[HSE06] Bi₃SbTe₆ (space group R3m, no. 160): theoretical electronic band gap = 0.99 eV
[r²SCAN+D4] AsTeY (space group Pnma, no. 62): net magnetization = 0.00 Bohr magnetons per atom
[r2SCAN] GaGeNb (space group Cmcm, no. 63): enthalpy of formation = -0.35 eV atom⁻¹
[HSE06+TS (on r²SCAN+D3's structures)] ordered GaSe₀.₇₅S₀.₂₅ (space group P6̄m2, no. 187), scheme: MBD-FI, parts: layers: HSE06+TS exfoliation energy = 20.2 meV/Å²
[r²SCAN+rVV10] (001)-oriented GeMn₅Si₂ surface (space group Cmcm, no. 63): electron work function = 4.17 eV
[r2SCAN] Bi2NiO6 (space group P42/mnm), (111) surface: specific surface energy = 0.96 J m-2
[r2SCAN] La₅O₁₂Sn₂ (space group C2/m, no. 12): shear elastic modulus = 50 GPa, Young's modulus E = 134 GPa
[r2SCAN] C₂SiTa₃ (space group P6₃/mmc, no. 194), neutral Si-site vacancy: net moment change per monovacancy (ΔM_vac) = 0.00 μ_B
[r2SCAN] inverse perovskite InLu₃N: net magnetization = 0.00 Bohr magnetons per atom
[r²SCAN+D4] AlBi₂BrS₄ (space group C2/m, no. 12): V/N = 24.0 A^3/atom
[r²SCAN+rVV10] BrGaSr₂ (space group P2₁/m, no. 11): enthalpy of formation = -1.18 eV atom⁻¹
[r2SCAN] (010)-oriented FeSSb surface (space group P2₁/c, no. 14), no spin: specific surface energy = 1.02 J m-2
[r2SCAN] (011̄1)-oriented Ga₄In₂O₉ surface (space group P3̄c1, no. 165): specific surface energy = 1.40 J m-2
[r2SCAN] Ag₂HfO₃ (space group C2/m, no. 12): crystal density = 8.16 g cm⁻³, E_coh per atom = 5.37 eV atom⁻¹
[r2SCAN] Cu₂Ga₃Sr₃ (space group C2/m, no. 12): net magnetization = 0.00 Bohr magnetons per atom
[r2SCAN] Ag2ZnGeTe4 (space group I-4): crystal density = 5.87 g cm⁻³, energy relative to competing phases = -11 meV/atom, E_coh per atom = 2.74 eV atom⁻¹
[r2SCAN] Fe5Ga2Si (space group I4/mmm): crystal density = 7.58 g cm⁻³, energy relative to competing phases = 46 meV/atom, E_coh per atom = 4.33 eV atom⁻¹, electronic density of states at the Fermi level N(EF) = 0.54 per eV per atom
[r2SCAN] AlGe (space group P-1), (11-1) surface (remark: perhaps lowered by a distortion): specific surface energy = 0.64 J m-2
[r2SCAN] trirutile O₆V₂W: net magnetization = 0.00 Bohr magnetons per atom
[r2SCAN] (100)-oriented ordered SnTe₀.₇₅S₀.₂₅ surface (space group Pmn2₁, no. 31): specific surface energy = 0.15 J m-2
[r2SCAN] Hf₃In₂N₂ (space group R3̄m, no. 166): V/N = 16.4 A^3/atom
[r2SCAN] Y3GaN (space group Pm-3m): specific surface energy of the easiest face in its most favourable termination = 0.98 J m-2, work function of the most stable termination of the lowest-energy surface = 2.89 eV
[r2SCAN] Co2Pd (space group I4/mmm): elongation of the Wulff shape = 1, equilibrium morphology flatness = 1.01, largest {hkl} Wulff area fraction = 44 %, Wulff-averaged surface energy = 1.94 J m-2, energy of formation for a particle 5 nanometres in size = 0.238 eV atom⁻¹, Wulff shape sphericity Ψ = 0.96
[r²SCAN+U] Ba2CoTeO6 (space group C2/m): enthalpy of formation = -2.22 eV atom⁻¹
[r2SCAN] GdMn2O5 (space group Pbam): V/N = 11.1 A^3/atom [experiment: volume 11.14 Å³/atom (diffraction)]
[r2SCAN] GaOY₃ (space group Cmcm, no. 63): enthalpy of formation = -1.58 eV atom⁻¹
[r2SCAN] Ca3Cu2Al7 (space group R-3m), (10-11) surface (remark: on (10−11), next to Ca): energy barrier for dissociating gaseous H₂ on the surface (r²SCAN) = 0.169 eV, activation barrier Ea for H₂(ads) dissociation calculated with the r2SCAN functional = 0.27 eV, TS energy for H₂ bond scission calculated with the r2SCAN meta-GGA = 0.17 eV
[r²SCAN+rVV10] Ba₂F₅ (space group Ibam, no. 72): bulk modulus B = 66 GPa
[r2SCAN] (201)-oriented InNi₂Y₂ surface (space group P4/mbm, no. 127), no spin: electron work function = 3.54 eV
[RPBE] (0001)-oriented Fe₇Mo₆ μ phase surface: DFT-RPBE adsorption energy E_ads of H = -0.72 eV
[HSE06] BaO₅Sn₂ (space group Cmce, no. 64): theoretical electronic band gap = 3.33 eV
[r2SCAN] TcTi₃Zn₂ (space group P3̄m1, no. 164): shear elastic modulus = 65 GPa, Young's modulus E = 172 GPa